We ran r2SCAN on trigonal Ru$_6$Cu$_3$Sb$_8$ [P$\bar{3}$m1] (remark: metallic, and in good metals electrons carry most of the heat) and found that its B/G ratio is 1.81, its longitudinal acoustic velocity is 5.15 km/s, its speed of sound (transverse waves) is 2.90 km/s, its average elastic wave velocity v$_m$ is 3.23 km/s, its Debye temperature θ$_D$ is 362 K and its minimum lattice thermal conductivity is 0.87 W/m·K.

When Y4ZrSb5 [I4/m] is calculated with r²SCAN+rVV10 (remark: metallic, and in good metals electrons carry most of the heat), the B/G ratio is 1.65, the longitudinal acoustic velocity is 4.60 km/s, the speed of sound (transverse waves) is 2.66 km/s, the average elastic wave velocity v$_m$ is 2.95 km/s, the Debye temperature θ$_D$ is 288 K and the minimum lattice thermal conductivity is 0.59 W/m·K.

When trigonal La$_2$Cu$_7$Al$_{12}$ [P$\bar{3}$] is calculated with r2SCAN (remark: metallic, and in good metals electrons carry most of the heat), the B/G ratio is 2.47, the longitudinal acoustic velocity is 5.49 km/s, the speed of sound (transverse waves) is 2.82 km/s, the average elastic wave velocity v$_m$ is 3.15 km/s, the Debye temperature θ$_D$ is 368 K and the minimum lattice thermal conductivity is 0.95 W/m·K.

When trigonal Y$_2$ScN$_3$ [P$\bar{3}$m1] is calculated with r2SCAN, the B/G ratio is 1.35, the longitudinal acoustic velocity is 8.15 km/s, the speed of sound (transverse waves) is 4.98 km/s, the average elastic wave velocity v$_m$ is 5.50 km/s, the Debye temperature θ$_D$ is 687 K and the minimum lattice thermal conductivity is 1.8 W/m·K.

We ran r2SCAN on Mg15Sb [P-6m2] (remark: metallic, and in good metals electrons carry most of the heat) and found that its B/G ratio is 2.08, its longitudinal acoustic velocity is 5.52 km/s, its speed of sound (transverse waves) is 2.98 km/s, its average elastic wave velocity v$_m$ is 3.33 km/s, its Debye temperature θ$_D$ is 351 K and its minimum lattice thermal conductivity is 0.80 W/m·K.

When tetragonal Y$_2$MnCoSi$_2$ [P$\bar{4}$m2] is calculated with r2SCAN (remark: metallic, and in good metals electrons carry most of the heat), the B/G ratio is 1.37, the longitudinal acoustic velocity is 5.79 km/s, the speed of sound (transverse waves) is 3.52 km/s, the average elastic wave velocity v$_m$ is 3.89 km/s, the Debye temperature θ$_D$ is 439 K and the minimum lattice thermal conductivity is 1.0 W/m·K.

We ran r²SCAN+rVV10 on monoclinic Ag$_2$CdSnSe$_3$S [Cm] and found that its B/G ratio is 4.48, its longitudinal acoustic velocity is 3.52 km/s, its speed of sound (transverse waves) is 1.46 km/s, its average elastic wave velocity v$_m$ is 1.65 km/s, its Debye temperature θ$_D$ is 165 K and its minimum lattice thermal conductivity is 0.40 W/m·K.

We ran r2SCAN on tetragonal MoNi$_4$Pt$_4$ [I4/mmm] (remark: metallic, and in good metals electrons carry most of the heat) and found that its B/G ratio is 2.56, its longitudinal acoustic velocity is 4.83 km/s, its speed of sound (transverse waves) is 2.45 km/s, its average elastic wave velocity v$_m$ is 2.75 km/s, its Debye temperature θ$_D$ is 344 K and its minimum lattice thermal conductivity is 0.96 W/m·K.

When monoclinic La$_4$CoO$_8$ [C2/c] is calculated with r²SCAN+U, the B/G ratio is 1.77, the longitudinal acoustic velocity is 5.43 km/s, the speed of sound (transverse waves) is 3.08 km/s, the average elastic wave velocity v$_m$ is 3.43 km/s, the Debye temperature θ$_D$ is 424 K and the minimum lattice thermal conductivity is 1.1 W/m·K.

We ran r2SCAN on tetragonal SnO$_2$ [I4/m] and found that its B/G ratio is 3.02, its longitudinal acoustic velocity is 5.35 km/s, its speed of sound (transverse waves) is 2.56 km/s, its average elastic wave velocity v$_m$ is 2.88 km/s, its Debye temperature θ$_D$ is 347 K and its minimum lattice thermal conductivity is 0.95 W/m·K. Experiment gives SnO2 (P42/mnm) a longitudinal speed of sound of 6.91 km/s (polycrystal, ultrasonic), a transverse speed of sound of 3.809 km/s (single crystal, Voigt-Reuss-Hill average of ultrasonic elastic constants) and a mean speed of sound of 4.184 km/s (polycrystal, ultrasonic). Experiment gives SnO2 (rutile, P42/mnm) a Debye temperature of 563 K.

When tetragonal Ca$_5$Ag$_2$Ge [I4/mcm] is calculated with r2SCAN (remark: metallic, and in good metals electrons carry most of the heat), the B/G ratio is 2.10, the longitudinal acoustic velocity is 4.05 km/s, the speed of sound (transverse waves) is 2.18 km/s, the average elastic wave velocity v$_m$ is 2.44 km/s, the Debye temperature θ$_D$ is 237 K and the minimum lattice thermal conductivity is 0.50 W/m·K.

When monoclinic Sr$_2$NiRhO$_6$ [P2$_1$/c] is calculated with r²SCAN+U, the B/G ratio is 2.51, the longitudinal acoustic velocity is 6.13 km/s, the speed of sound (transverse waves) is 3.13 km/s, the average elastic wave velocity v$_m$ is 3.50 km/s, the Debye temperature θ$_D$ is 455 K and the minimum lattice thermal conductivity is 1.3 W/m·K.